formula	symmetry	system	theory	remark	result	experimental value
PtAu	Cmmm, #65	-	EAM (force field)	-	mean atomic volume 16 Å³/atom	-
CdZn$_{2}$S$_{3}$	P3m1, #156	-	r²SCAN	-	formation energy per atom -0.9 eV/atom	-
VTi$_{2}$	Fd$\bar{3}$m, #227	-	GGA-PBEsol	-	net magnetic moment μ 0.6 μB per atom	-
2H-SiC	P6$_{3}$mc, #186	from an initial WZ structure	TPSS	doubtful: it includes the strain energy of another functional's geometry	relative total energy (P63mc phase taken as zero) 3.54 meV/atom	-
ordered Mo$_{1.5}$W$_{1.5}$Si	R32, #155	+2% biaxial (0001) strain at constant perpendicular cell length	vdW-DF3-opt2	-	calculated bandgap 0.0 eV	-
AuAgSn$_{4}$	P4/mmm, #123	-	GGA-PBEsol	-	mean atomic volume 25 Å³/atom	-
Na$_{4}$NiO$_{4}$	C2/m, #12	-	SCAN+rVV10	-	DOS near E$_{F}$ (about ±0.2 eV) 0.296 states/eV per atom; spin polarization near the Fermi level -98.12 %; largest single-site spin moment (m$_{max}$) 0.943 μB	-
YFeO3	R-3c	-	SCAN+rVV10	-	mean atomic volume 11 Å³/atom	YFeO3 (Pnma): volume = 11.19 Å³/atom (diffraction)
2H-MoTe2	P63/mmc	-	rev-vdW-DF2	-	formation energy per atom -0.2 eV/atom	MoTe2 (P21/m): formation enthalpy = -84 kJ/mol (powder, 298.15 K, quoted from O'Hare and Hope)
SbNiF$_{6}$	R$\bar{3}$, #148	-	GGA-PBEsol	doubtful: two programs disagree under PBEsol	reflectance R at λ = 589 nm 43.72 %	-
Na2TlFeO4	P2/m	-	GGA-PBEsol	-	largest single-site spin moment (m$_{max}$) 3.845 μB	-
YTaN$_{2}$	P3m1, #156	ordered, space group P3m1, 38% unlike pairs	r²SCAN	-	DOS near E$_{F}$ (about ±0.4 eV) 0.165 states/eV per atom; E − E(P63/mmc ordering) 117.9 meV/atom	-
Ga4SbBi3	R3m	+2.25% shear strain between [1-100] and [0001]	PET-OMat-S (machine-learned potential)	-	E$_{strain}$ 0.911 meV/atom; shear stress 0.402 GPa	-
Na$_{2}$CoNiO$_{4}$	C2/m, #12	+3.6% shear deformation between [100] and [010]	LDA	-	net magnetic moment μ 0.0 μB per atom	-
Nb$_{2}$CoAl$_{3}$	R$\bar{3}$m, #166	-	SevenNet-l3i5 (machine-learned potential)	-	c$_{44}$ 80.90 GPa; ν (Hill average) 0.290; longitudinal wave speed c$_{L}$ in a polycrystal 6.636 km s⁻¹; v$_{t}$ (polycrystal) 3.607 km s⁻¹; elastic-constant Debye temperature T$_{D}$ 487.2 K	-
Ca$_{3}$Al$_{3}$Ge$_{2}$NbO$_{14}$	P321, #150	-	r²SCAN	-	formation energy per atom -3.0 eV/atom	-
CsNaBi$_{2}$Ti$_{4}$O$_{12}$	Amm2, #38	ε$_{biax}$ = -1.5% in the (001) plane	GGA-PBEsol	-	mean atomic volume 14 Å³/atom	-
Mg3Se2Te	P3m1	-	OFR2	-	formation energy per atom -1.2 eV/atom	-
WRu8	I4/mmm	-	r²SCAN	-	ρ 13.25 g/cm^3; average nearest-neighbor distance 2.672 Å; lattice parameter a 8.089 Å; cell length c 3.801 Å; mean distance d$_{avg}$ of the 12 nearest atoms from the W site 2.707 Å	-
C3H6O	P21/c	at 1.5 GPa	LDA	-	calculated bandgap 3.2 eV	-
KNbSe2	P63/mmc	-	LDA	-	bulk modulus K 70 GPa	-
IrIn$_{2}$BiO$_{8}$	Cmmm, #65	ε$_{biax}$ = +1.6% in the (001) plane	r²SCAN	-	net magnetic moment μ 0.2 μB per atom	-
Ge$_{2}$SnSSe$_{2}$	P$\bar{3}$m1, #164	-	HSE06	doubtful: it includes the strain energy of another functional's geometry	formation energy per atom -0.2 eV/atom	-
MgMnRhPt	F$\bar{4}$3m, #216	-	GGA-PBEsol	-	elastic-constant Debye temperature T$_{D}$ 361.0 K	-